DFT results

[rVV10] PrFe4P12 (Im-3): cell volume per atom = 15 Å^3/atom; vs lab value: volume 14.03 Å³/atom (diffraction)
[PBE+U] orthorhombic lithium copper vanadate (remark: in its own antiferromagnetic order): net magnetization = 0.0 μB per atom; vs lab value: saturation moment per atom 0.1643 μB (single crystal, in a saturating field, along c, 1.3 K, pulsed-field magnetisation)
[BLYP] La-Ni compound LaNi (Cmcm): cell parameter a = 3.934 angstrom, lattice parameter b = 11.216 angstrom, length of lattice vector c = 4.440 angstrom; vs lab value: a = 3.907, b = 10.81, c = 4.396 Å (on the paper's own axes)
[HSE] scandium silicide Sc5Si3 (P63/mcm): cell volume per atom = 19 Å^3/atom
[HSE] CaAlSiN3 (calcium aluminum silicon nitride) (Cc): theoretical bandgap energy = 4.8 eV; vs lab value: CaAlSiN3 (alloy, Cmc21): band gap 5.0 eV
[SCAN] LaB6 (Pm-3m): formation energy from the elements = -0.6 eV per atom; vs lab value: formation enthalpy -400 kJ/mol (cubic hexaboride)
[MS2] C15 NbCo2 (Fd-3m): μ_spin(Nb) = 0.00 Bohr magnetons, μ_spin(Co) = 1.05 Bohr magnetons
[r2SCAN+D3] β-FeB (Pnma): cell parameter a = 5.459 angstrom, lattice parameter b = 2.917 angstrom, length of lattice vector c = 4.033 angstrom; vs lab value: a = 5.51, b = 2.95, c = 4.06 Å (powder, room-temperature XRD, on the paper's own axes)
[GGA-PBEsol] chalcopyrite CGSe (I-42d): cell parameter a = 5.570 angstrom, length of lattice vector c = 11.073 angstrom; vs lab value: a = 5.607, c = 10.99 Å
[B3LYP] Fe2(SeO3)3 (iron(III) selenite) (P63/m): theoretical bandgap energy = 3.6 eV
[vdW-DF-cx] cubic gadolinium sesquioxide: cell volume per atom = 16 Å^3/atom; vs lab value: volume 15.80 Å³/atom (293 K, diffraction)
[optB88-vdW] barite-type barium chromate(VI): formation energy from the elements = -2.7 eV per atom; vs lab value: formation enthalpy -1428 kJ/mol (298 K)